DFT results

| Formula | Symmetry | Case | Theory | Remark | Result | observed |
|---|---|---|---|---|---|---|
| Cs$_{3}$Sb | #225 | at 2 GPa | LDA | - | a 8.493 Å; calculated density 5.643 g/cc; ⟨d$_{NN}$⟩ 3.678 Å; Cs-site bond length averaged over the 8 nearest neighbours 3.678 Å | Cs3Sb (phase not stated) at ambient pressure: density = 4.54 g/cm³ (X-ray density) |
| Co$_{2}$PtNiSi$_{4}$ | #6 | - | PBEsol | - | a 5.170 Å; cell length b 3.312 Å; c-axis lattice parameter 5.790 Å; calculated density 8.107 g/cc; ⟨d$_{NN}$⟩ 2.284 Å; β (conventional cell) 90.23 ° | - |
| MnFe$_{2}$Pt$_{4}$Ni$_{5}$ | #25 | -3% uniaxial strain along [100] | PBEsol | - | a 3.554 Å; cell length b 3.729 Å; c-axis lattice parameter 11.18 Å; calculated density 13.90 g/cc; ⟨d$_{NN}$⟩ 2.514 Å; smallest first-neighbour distance of nickel 2.419 Å | - |
| BaSrV4O8 | P21 | - | PBE+U | - | a 5.640 Å; cell length b 9.465 Å; c-axis lattice parameter 8.667 Å; β (conventional cell) 93.60 ° | - |
| Ga$_{2}$AlSb$_{3}$ | #12 | +2% biaxial strain in the (001) plane | r2SCAN | - | a 6.105 Å; cell length b 5.813 Å; c-axis lattice parameter 8.091 Å; calculated density 6.187 g/cc; ⟨d$_{NN}$⟩ 2.907 Å; smallest first-neighbour distance of antimony 2.907 Å | - |
| Ca2ZrTiO6 | P4/mmm | - | PBEsol | - | a 3.990 Å; c-axis lattice parameter 7.919 Å; calculated density 4.153 g/cc; ⟨d$_{NN}$⟩ 2.106 Å | - |
| HfO$_{2}$ | #205 | at 3 GPa | PBEsol | - | a 5.107 Å; calculated density 10.49 g/cc; ⟨d$_{NN}$⟩ 2.085 Å; Hf-site bond length averaged over the 6 nearest neighbours 2.085 Å | HfO2 (phase not stated) at ambient pressure: density = 10.2 g/cm³ |
| YCl | - | sheet | PBEsol | - | a 3.658 Å; ⟨d$_{NN}$⟩ 2.743 Å; thickness d from the bottommost to the topmost atom 6.323 Å; smallest first-neighbour distance of chlorine 2.743 Å; first-shell Cl bond distance (max.) 2.743 Å | - |
| TlFeTiO$_{4}$ | #62 | - | PBE+U | - | a 9.689 Å; cell length b 2.982 Å; c-axis lattice parameter 12.80 Å | - |
| PbGe4 | I-4m2 | +1.2% biaxial strain in the (001) plane | PBEsol | - | a 4.230 Å; c-axis lattice parameter 29.64 Å; calculated density 6.235 g/cc; ⟨d$_{NN}$⟩ 2.548 Å; smallest first-neighbour distance of lead 2.692 Å; first-shell Pb bond distance (max.) 2.694 Å | - |
| NiAs-type PtBi | - | at 1.5 GPa | PBEsol | - | a 4.346 Å; c-axis lattice parameter 5.470 Å; calculated density 15.00 g/cc; ⟨d$_{NN}$⟩ 2.796 Å; smallest first-neighbour distance of bismuth 2.857 Å; first-shell Bi bond distance (max.) 2.857 Å | PtBi (NiAs type, P63/mmc) at ambient pressure: a = 4.315, c = 5.49 Å |
| FePd | Pm-3m | - | PBEsol | not the ground state | a 3.000 Å; calculated density 9.979 g/cc; ⟨d$_{NN}$⟩ 2.598 Å | - |
| In$_{3}$GaN$_{4}$ | #6 | - | r2SCAN | - | a 5.597 Å; cell length b 3.452 Å; c-axis lattice parameter 6.010 Å; calculated density 6.725 g/cc; ⟨d$_{NN}$⟩ 2.055 Å; β (conventional cell) 90.09 ° | - |
| BaCu2As2 | I4/mmm | - | PBE | - | a 4.285 Å; c-axis lattice parameter 11.53 Å; calculated density 6.499 g/cc; ⟨d$_{NN}$⟩ 2.681 Å | a = 4.445, c = 10.073 Å (ThCr2Si2 type, single crystal, 300 K, single-crystal X-ray diffraction) |
| WMoS$_{3}$Se | #156 | +1% biaxial strain in the (0001) plane | PBE+D3(BJ) | - | a 3.213 Å; c-axis lattice parameter 12.23 Å; calculated density 6.910 g/cc; ⟨d$_{NN}$⟩ 2.432 Å; smallest first-neighbour distance of sulfur 2.404 Å; first-shell S bond distance (max.) 2.421 Å | - |
| Hf$_{2}$Ag | #139 | - | PBEsol | - | a 3.178 Å; c-axis lattice parameter 11.84 Å; calculated density 12.92 g/cc; ⟨d$_{NN}$⟩ 2.974 Å; smallest first-neighbour distance of silver 2.974 Å; first-shell Ag bond distance (max.) 3.178 Å | - |
| Nb$_{4}$S$_{5}$Se$_{3}$ | #156 | +1% biaxial strain in the (0001) plane | r²SCAN+D3(BJ) | - | a 3.410 Å; c-axis lattice parameter 24.81 Å; calculated density 5.109 g/cc; ⟨d$_{NN}$⟩ 2.521 Å; smallest first-neighbour distance of niobium 2.471 Å; first-shell Nb bond distance (max.) 2.605 Å | - |
| RbLiAu$_{2}$ | #123 | at 4 GPa | PBEsol | - | a 3.170 Å; c-axis lattice parameter 7.786 Å; calculated density 10.32 g/cc; ⟨d$_{NN}$⟩ 2.785 Å; smallest first-neighbour distance of gold 2.657 Å; first-shell Au bond distance (max.) 2.854 Å | - |
| CoPtGeSi | #4 | - | PBE | - | a 4.879 Å; cell length b 4.586 Å; c-axis lattice parameter 5.022 Å; calculated density 10.64 g/cc; ⟨d$_{NN}$⟩ 2.394 Å; β (conventional cell) 99.74 ° | - |
| CdCu$_{3}$S$_{2}$Se$_{2}$ | #156 | at 8 GPa | PBE | - | a 3.693 Å; c-axis lattice parameter 12.85 Å; calculated density 5.745 g/cc; ⟨d$_{NN}$⟩ 2.270 Å; Cu-site bond length averaged over the 4 nearest neighbours 2.260 Å | - |
| Si-XII | - | at 2.5 GPa | PBE | - | a 9.372 Å; c-axis lattice parameter 5.600 Å; calculated density 2.627 g/cc; ⟨d$_{NN}$⟩ 2.360 Å; smallest first-neighbour distance of silicon 2.360 Å; first-shell Si bond distance (max.) 2.419 Å | Si (diamond, Fd-3m) at ambient pressure: density = 2328 kg/m³, or 2.328 g/cm³ (298 K) |
| BiRu$_{2}$AsO$_{6}$ | #146 | +1% biaxial strain in the (0001) plane | PBEsol | - | a 5.682 Å; c-axis lattice parameter 12.51 Å; calculated density 8.290 g/cc; ⟨d$_{NN}$⟩ 2.039 Å; smallest first-neighbour distance of arsenic 1.997 Å; first-shell As bond distance (max.) 1.997 Å | - |
| Li2GaAlO4 | C2/m | +2% biaxial strain in the (001) plane | PBE | - | a 9.979 Å; cell length b 2.937 Å; c-axis lattice parameter 4.966 Å; calculated density 4.061 g/cc; ⟨d$_{NN}$⟩ 1.982 Å; smallest first-neighbour distance of oxygen 1.925 Å | - |
| Zr2FePt3 | R-3m | - | PBEsol | - | a 5.271 Å; c-axis lattice parameter 12.24 Å; calculated density 13.93 g/cc; ⟨d$_{NN}$⟩ 2.678 Å; smallest first-neighbour distance of zirconium 2.943 Å; first-shell Zr bond distance (max.) 3.191 Å | - |